Q: What does r2SCAN+U give for NaV2O5 (Pmmn, no. 59)?
A: The computed band gap is 0.91 eV.
In the lab, it shows an optical gap of 0.9 eV (single crystal, 300 K, ellipsometry).

Q: What does DFT-HSE06 give for ordered CdSe0.5S0.5 (Pna21, no. 33)?
A: The computed band gap is 1.89 eV.

Task: estimate the HSE06 with spin-orbit coupling result for BiCuOSe (P4/nmm).
Answer: computed band gap 0.76 eV
When it is measured, the band gap is 0.8 eV (ZrSiCuAs type, indirect).

Task: estimate the DFT-HSE06 result for CaGa2S4 (calcium thiogallate) (Cccm, no. 66).
Answer: computed band gap 3.74 eV
In the lab, CaGa2S4 (orthorhombic, Fddd) shows a band gap of 4.2 eV.

Task: estimate the r2SCAN+U result for FeGa7Mo8O32 (Fmm2, no. 42).
Answer: computed band gap 1.66 eV

Q: What does DFT-r2SCAN give for YIr3B2 (P6/mmm, no. 191)?
A: The computed band gap is 0.00 eV.

Task: estimate the DFT-HSE06 result for rock-salt barium polonide.
Answer: computed band gap 2.10 eV

Q: What does r2SCANh give for Zn2GeSiN4 (P21, no. 4)?
A: The computed band gap is 4.03 eV.